Q: What does r2SCAN meta-GGA give for monoclinic Hf2Al3Ge2 [C2/m]?
A: The volume is 17.2 Å³ per atom.

Task: estimate the r2SCAN meta-GGA result for orthorhombic Co6ZnIn5 [Cmmm].
Answer: volume 14.8 Å³ per atom

Q: What does r2SCAN meta-GGA give for monoclinic Ta3Se4 [C2/m]?
A: The volume is 19.9 Å³ per atom.

Q: What does r2SCAN meta-GGA give for tetragonal Pt12ZnSb3 [P4/mmm]?
A: The volume is 16.2 Å³ per atom.

Q: What does r2SCAN+rVV10 give for triclinic C36H34O2 [P-1]?
A: The volume is 8.7 Å³ per atom.

Q: What does r2SCAN+rVV10 give for orthorhombic Rb2SnSb [Pbcm]?
A: The volume is 38.4 Å³ per atom.

Q: What does r2SCAN meta-GGA give for rhombohedral Na2TlPuF6 [R3]?
A: The volume is 16.5 Å³ per atom.

Task: estimate the r2SCAN+rVV10 result for orthorhombic Hg(ClO3)(OH) [Pbcm].
Answer: volume 13.4 Å³ per atom
Experiment gives it a volume of 13.60 Å³/atom (170 K, diffraction).

Q: What does r2SCAN meta-GGA give for tetragonal MnCu5Sn2 [P4/mmm]?
A: The volume is 14.5 Å³ per atom.

Q: What does r2SCAN meta-GGA give for L12 NbCo3 [Pm-3m]?
A: The volume is 11.9 Å³ per atom.

Q: What does r2SCAN meta-GGA give for hexagonal Zr4GaAsN2 [P-6m2]?
A: The volume is 16.0 Å³ per atom.

Task: estimate the r2SCAN+rVV10 result for Te17Se12 [P1].
Answer: volume 34.7 Å³ per atom

Q: What does r2SCAN meta-GGA give for orthorhombic WCrP [Pnma]?
A: The volume is 12.8 Å³ per atom.

Task: estimate the r2SCAN+U result for Rb2Pu3OsO12 [P-1].
Answer: volume 15.6 Å³ per atom

Q: What does r2SCAN meta-GGA give for tetragonal Y3Au2Al [P4/mmm]?
A: The volume is 23.2 Å³ per atom.

Task: estimate the r2SCAN meta-GGA result for BaCaCu2Si2 [P-3m1].
Answer: volume 22.5 Å³ per atom

Q: What does r2SCAN+rVV10 give for triclinic C16H19ClFN [P-1]?
A: The volume is 9.2 Å³ per atom.

Q: What does r2SCAN meta-GGA give for monoclinic Li2Be2O3 [C2/c]?
A: The volume is 7.2 Å³ per atom.

Q: What does r2SCAN meta-GGA give for tetragonal Mg6RhPd [I4/mmm]?
A: The volume is 18.6 Å³ per atom.

Q: What does r2SCAN meta-GGA give for tetragonal La2Ir [P42/mnm]?
A: The volume is 33.8 Å³ per atom.

Q: What does r2SCAN+rVV10 give for cubic K2NaGdCl6 [Fm-3m]?
A: The volume is 29.4 Å³ per atom.

Q: What does r2SCAN meta-GGA give for Sc2Mg5In [Amm2]?
A: The volume is 22.3 Å³ per atom.

Task: estimate the r2SCAN+rVV10 result for monoclinic C16H12CdO5 [P2/c].
Answer: volume 9.7 Å³ per atom

Q: What does r2SCAN meta-GGA give for orthorhombic CuAu6Zn5 [Cmmm]?
A: The volume is 15.4 Å³ per atom.